Calculated properties

crystal & space group & system & method & result & observed \\
\hline
InAg$_6$Si & P4/mmm, No. 123 & (001) plane strained biaxially by +1.5% & PBEsol & average volume per atom 17.0 Å³/atom & - \\
MnAg$_7$As$_4$ & P$\bar{4}$2m, No. 111 & at 1 GPa & PBE & net spin moment 0.25 μB/atom & - \\
β-carborundum & - & (001) plane strained biaxially by +1.5% & PET-OMat-S (machine-learned potential) & average volume per atom 10.7 Å³/atom & unstrained SiC (F-43m): volume 10.35 Å³/atom (diffraction) \\
TaNb3Bi4 & Pmm2 & +2% uniaxial strain along [001] & PBE & average volume per atom 23.5 Å³/atom & - \\
TaTiRe2 & P2/m & -1% biaxial strain in the (001) plane & LDA & DOS within ~0.2 eV of E$_F$ 0.512 states/eV per atom & - \\
Co$_7$Pt$_2$Fe$_2$Mn & Pmm2, No. 25 & shear strain of +4.5% between the [100] and [010] directions & PBE & avg. NN distance r$_{NN}$ 2.498 Å; distance from platinum to the closest atom in its first coordination shell 2.547 Å; distance from platinum to the furthest atom in its first coordination sphere 2.775 Å & - \\
Cd2MnSeTe2 & Imm2 & -3% biaxial strain in the (001) plane & PBEsol & average volume per atom 30.2 Å³/atom & - \\
AlGa3O6 & R3 & +3% biaxial strain in the (0001) plane, other dimensions held & HSE06@PBE & calculated direct band gap 3.958 eV & Al0.5Ga1.5O3 (alloy, monoclinic beta, C2/m): band gap 5.15 eV (film, XPS energy loss onset) \\